Formula & Space group & System & Theory & Remark & Result & experiment \\
\hline
Na2LiSn & P63/mmc & (10-10) surface, 4.3 Å film & PBE & - & N(E) within ~0.2 eV of E_F 0.690 states/eV per atom & - \\
Au-Ga compound AuGa & - & slab model of the (001) surface, roughly 10 Å in thickness, outermost Ga sites occupied by Zn & revPBE & doubtful & N(E) within ~0.2 eV of E_F 0.336 states/eV per atom & - \\
Ti5C2N3 & C2/m & - & PBEsol & - & N(E) within ~0.2 eV of E_F 0.334 states/eV per atom & - \\
HfSeTe & P3m1 & sheet, 1 layer & LDA & - & N(E) within ~0.2 eV of E_F 0.291 states/eV per atom & - \\
(0 0 1)-oriented rock-salt ZrN surface & - & d_slab = 4.6 Å & PW91 & - & N(E) within ~0.2 eV of E_F 0.424 states/eV per atom & - \\
orthorhombic MnP (manganese phosphide) & Pnma & (1 0 0)-oriented surface, d_slab = 7.7 Å & PBEsol & - & N(E) within ~0.2 eV of E_F 0.850 states/eV per atom; spin polarization around the Fermi energy -6.95 %; largest on-site spin moment 2.108 Bohr magnetons & - \\
(0 0 1)-oriented MnP-type NiSi surface & - & d_slab = 8.4 Å & PBE & - & N(E) within ~0.2 eV of E_F 0.524 states/eV per atom & - \\
tetragonal Co2ZrSi2 (cobalt zirconium silicide) & I4/mmm & - & LDA & - & N(E) within ~0.2 eV of E_F 0.502 states/eV per atom & - \\
B2 HfRu & Pm-3m & (110) surface, 9.1 Å film & PBEsol & - & N(E) within ~0.2 eV of E_F 0.583 states/eV per atom & - \\
AlVSe4 & P2/m & - & PBE+D3(BJ) & - & N(E) within ~0.2 eV of E_F 0.455 states/eV per atom; spin polarization around the Fermi energy 39.36 %; largest on-site spin moment 0.536 Bohr magnetons & - \\
orthorhombic FeB (iron boride) & Cmcm & (0 0 1)-oriented surface, d_slab = 5.9 Å & PBE & - & N(E) within ~0.2 eV of E_F 0.776 states/eV per atom; spin polarization around the Fermi energy -51.73 %; largest on-site spin moment 1.663 Bohr magnetons & - \\
orthorhombic TaVN2 (tantalum vanadium nitride) & Imm2 & (1 0 0)-oriented surface, d_slab = 8.6 Å & PBEsol & - & N(E) within ~0.2 eV of E_F 0.649 states/eV per atom & - \\
(11-20)-oriented WC-type NbN surface & - & d_slab = 13.3 Å & PBE & - & N(E) within ~0.2 eV of E_F 0.395 states/eV per atom & - \\
tetragonal LaMn2Si2 (lanthanum manganese silicide) & I4/mmm & - & PBE & - & N(E) within ~0.2 eV of E_F 0.582 states/eV per atom; spin polarization around the Fermi energy -8.82 %; largest on-site spin moment 1.849 Bohr magnetons & ordered moment = 2.74 μB (for Mn, 4.2 K, neutron powder diffraction) \\
Fe2Co & Fmmm & (010) surface, 10.1 Å film & PW91 & - & N(E) within ~0.2 eV of E_F 0.784 states/eV per atom; spin polarization around the Fermi energy -54.72 %; largest on-site spin moment 2.773 Bohr magnetons & - \\
orthorhombic WRuO4 (tungsten ruthenium oxide) & Cmmm & (0 1 0)-oriented surface, d_slab = 6.8 Å & PBE & - & N(E) within ~0.2 eV of E_F 0.522 states/eV per atom & - \\
(1 0 1)-oriented L10 PdZn surface & - & d_slab = 4.4 Å & LDA & - & N(E) within ~0.2 eV of E_F 0.324 states/eV per atom & - \\
HfTe2 & P-3m1 & sheet, 3 layers & r2SCAN & - & N(E) within ~0.2 eV of E_F 0.212 states/eV per atom & - \\
(0001)-oriented rhombohedral Bi surface & R-3m & d_slab = 15.5 Å & r2SCAN+D3(BJ) & doubtful & N(E) within ~0.2 eV of E_F 0.092 states/eV per atom & - \\
(1 0 0)-oriented orthorhombic PdSi surface & - & d_slab = 8.4 Å & PW91 & - & N(E) within ~0.2 eV of E_F 0.373 states/eV per atom & - \\
hexagonal La3ScGe3 (lanthanum scandium germanide) & P-6m2 & - & PW91 & doubtful & N(E) within ~0.2 eV of E_F 0.307 states/eV per atom & - \\
tetragonal RbFe2As2 (rubidium iron arsenide) & I4/mmm & - & PBEsol & - & N(E) within ~0.2 eV of E_F 0.811 states/eV per atom; spin polarization around the Fermi energy -63.92 %; largest on-site spin moment 0.905 Bohr magnetons & - \\
(0 0 1)-oriented MoPt2-type VNi2 surface & - & d_slab = 3.8 Å & LDA & - & N(E) within ~0.2 eV of E_F 1.988 states/eV per atom & - \\
(0 0 1)-oriented orthorhombic CrB surface & - & d_slab = 8.7 Å & PBEsol & - & N(E) within ~0.2 eV of E_F 0.749 states/eV per atom; spin polarization around the Fermi energy 13.60 % & - \\